First-principles data

| Crystal | Space group | Case | Method | Remark | Volume [Å³ per atom] | experiment |
|---|---|---|---|---|---|---|
| C₄CsN₃ | P1̄ | - | PBEsol | doubtful: two programs disagree under PBEsol | 23.9 | - |
| N₅Nb₂Ta₂Ti | P3m1 | - | r²SCAN | - | 10.6 | - |
| Li4SO3H4 | Pm | - | PBEsol+D3(BJ) | - | 9.0 | - |
| AlB | R-3m | - | r²SCAN-L | - | 10.5 | - |
| MoNbRu₄Ti₂ | P4/mmm | - | optPBE-vdW | - | 15.2 | - |
| CdSe₄TeZn₄ | R3m | - | LDA | - | 23.9 | - |
| C₂NbW | P31m | - | r²SCAN | - | 11.6 | - |
| Al₂C₃GaZr₆ | C2/m | -2% biaxial strain in the (001) plane | PET-OMAD-S (machine-learned potential) | - | 16.3 | - |
| CuInSn₂ | P4/mmm | - | PET-OMAD-S (machine-learned potential) | doubtful: it relaxed to a cell whose proportions differ from the given one's by over 8% | 22.1 | - |
| Ba₃CaS₄ | Cmmm | - | r²SCAN | - | 30.7 | - |
| MgScY | I4mm | - | HSE06 | - | 26.8 | - |
| Ag₂Ga₂SeTe₃ | C2 | - | MACE-MPA-0 (machine-learned potential) | - | 30.2 | - |
| Hg₃MgS₂Te₂ | R3m | - | vdW-DF2 | - | 34.0 | - |
| CuGa₃Sb₂Se₂ | P4̄m2 | - | r²SCAN+D4 | - | 25.0 | - |
| WSTe | Pm | - | rVV10 | - | 23.2 | - |
| AlGaNbTi | Pmmm | - | r²SCAN | - | 16.0 | - |
| GeP₈Si₅ | R3̄m | - | r²SCAN+rVV10 | - | 17.3 | - |
| HfRh₂Zn | Immm | - | r²SCAN | - | 15.1 | - |
| In₃SnSr₂ | Cm | - | r²SCAN | - | 30.3 | - |
| Hf2CB | I41/amd | - | PBEsol | - | 12.9 | - |
| GePb₆Sn₅ | P3m1 | - | PET-MAD-S 1.6 (machine-learned potential) | - | 37.4 | - |
| Lu2IClBr4 | P1 | - | PET-OMat-S+D3(BJ) (machine-learned potential) | - | 33.8 | - |
| K₃S₄Ta | P4̄3m | - | r²SCAN | - | 58.6 | K3S4Ta (Pnma): volume = 29.71 Å³/atom (293 K, diffraction) |
| MnW₃ | Cmmm | - | HSE06 | doubtful | 15.7 | - |
| Nb₃Ta₂Zr | P4/mmm | - | PBEsol | - | 18.3 | - |
| AgKO₂ | Cmcm | - | r²SCAN | - | 18.7 | - |
| Au | R3̄m | - | HSE06 | - | 17.6 | Au (Fm-3m): volume = 16.96 Å³/atom (diffraction) |
| AgRbS | P6₃/mmc | - | vdW-DF3-opt2 | - | 26.5 | - |
| As₄HgIn₄Se | R3m | - | HSE06 | - | 28.7 | - |
| PbTi₂ | Cmcm | - | PBEsol | - | 18.5 | - |
| AlNbPd₂ | P4/mmm | - | LDA | - | 14.5 | - |
| C₃Nb₄Ta₂ | P3m1 | - | r²SCAN+SOC | - | 14.0 | - |